DFT results

[DFT-HSE06] tetragonal RhNi₃Al₄ (P4/mmm, No. 123), (110)-oriented surface, 10.2 Å thick film: theoretical electronic band gap = 0.0 eV
[DFT-HSE06] KTaO3 (R-3), (11-20) surface, 5.4 Å film: theoretical electronic band gap = 5.7 eV; vs experiment: bulk KTaO3 (perovskite, Pm-3m): band gap = 3.6 eV
[DFT-HSE06] Zr₃In, (0001)-oriented film, thickness: approx. 10 Å: theoretical electronic band gap = 0.0 eV
[HISS] YFeF6 (C2/m): theoretical electronic band gap = 6.4 eV
[SOGGA] orthorhombic TlSbO₄ (Cmmm, No. 65), (010)-oriented surface, 10.8 Å thick film: theoretical electronic band gap = 0.2 eV
[r2SCAN+D3(BJ)] rhombohedral HfTiSnS₆ (R3, No. 146): theoretical electronic band gap = 0.6 eV
[DFT-HSE06] tetragonal In₂AlPSb₂ (I4̄m2, No. 119): theoretical electronic band gap = 0.9 eV
[WC] tetragonal YPd₂Si₂ (I4/mmm, No. 139), (100)-oriented surface, 12.3 Å thick film: theoretical electronic band gap = 0.0 eV; vs experiment: bulk YPd2Si2 (I4/mmm): band gap = 0 eV (a metal, no gap)
[HLE17] BaSrPt (F-43m), (110) surface, 10.5 Å film: theoretical electronic band gap = 0.0 eV
[DFT-r2SCAN] Mn3Pt2Ni5 (Pmmm): theoretical electronic band gap = 0.0 eV
[HISS+SOC] LaYAgZn (P4mm): theoretical electronic band gap = 0.0 eV
[DFT-HSE06] Rb2RuCl4Br2 (I4/mmm), (100) surface, 3.6 Å film: theoretical electronic band gap = 1.9 eV
[vdW-DF2] tetragonal Ti₃PdNi₂ (P4/mmm, No. 123): theoretical electronic band gap = 0.0 eV
[r2SCAN+SOC] trigonal Pd₄Cu₃Al₂ (P3̄m1, No. 164), (101̄1)-oriented surface, 9.9 Å thick film: theoretical electronic band gap = 0.0 eV
[BLYP] CaZnPH (P63mc), (11-20) surface, 9.9 Å film: theoretical electronic band gap = 1.4 eV
[HSE06+D3(BJ)] PdNb2S4Se2 (C2/m), sheet, 1 layer: theoretical electronic band gap = 0.0 eV
[r2SCANh] NaGaSe2 (I-42d): theoretical electronic band gap = 3.0 eV
[DFT-HSE06] orthorhombic Cu₂SiTe₃ (Fdd2, No. 43), (010)-oriented surface, 18.7 Å thick film: theoretical electronic band gap = 0.4 eV
[DFT-HSE06] orthorhombic TaAlB (Cmcm, No. 63), (001)-oriented surface, 7.7 Å thick film: theoretical electronic band gap = 0.0 eV
[vdW-DF-cx] orthorhombic Nb₃VRh₄In₂ (Amm2, No. 38): theoretical electronic band gap = 0.0 eV
[DFT-HSE06] trigonal TiMo₂RuN₄ (P3̄m1, No. 164), (112̄0)-oriented surface, 7.1 Å thick film: theoretical electronic band gap = 0.0 eV
[HISS] monoclinic LaZnGa₃ (P2₁/m, No. 11), (001)-oriented surface, 17.1 Å thick film: theoretical electronic band gap = 0.0 eV
[HSE06@PBE] Sb4S3Se3 (Pmc21), sheet, 2 layers: theoretical electronic band gap = 1.4 eV; vs experiment: Sb4S3Se3 (alloy, Pnma): band gap = 1.33 eV (nanostructure, optical absorption)
[HISS+SOC] trigonal yttrium trifluoride (P3̄c1, No. 165): theoretical electronic band gap = 11.2 eV
[DFT-HSE06] Ni2InSn2, (100) film, about 9 Å thick ({100} on the underlying tetragonal axes), with Sb for the outermost Sn: theoretical electronic band gap = 0.0 eV
[DFT-r2SCAN] monoclinic Si₂S (P2₁/m, No. 11): theoretical electronic band gap = 0.2 eV
[DFT-PBEsol] orthorhombic BaNiGe (Cmce, No. 64), (001)-oriented surface, 7.7 Å thick film: theoretical electronic band gap = 0.0 eV
[DFT-HSE06] cubic VRu₃ (Pm3̄m, No. 221), (111)-oriented surface, 10.8 Å thick film: theoretical electronic band gap = 0.0 eV
[DFT-r2SCAN] orthorhombic Ca₂CdBi₂ (Cmc2₁, No. 36), (010)-oriented surface, 17.5 Å thick film: theoretical electronic band gap = 0.5 eV
[vdW-DF-C09] HfZrRe4 (P63mc): theoretical electronic band gap = 0.0 eV
[mTASK] triclinic H₆Cd₂SeSBr₆ (P1, No. 1): theoretical electronic band gap = 4.4 eV
[DFT-HSE06] cubic TaFe (Pm3̄m, No. 221), (110)-oriented surface, 10.7 Å thick film: theoretical electronic band gap = 0.0 eV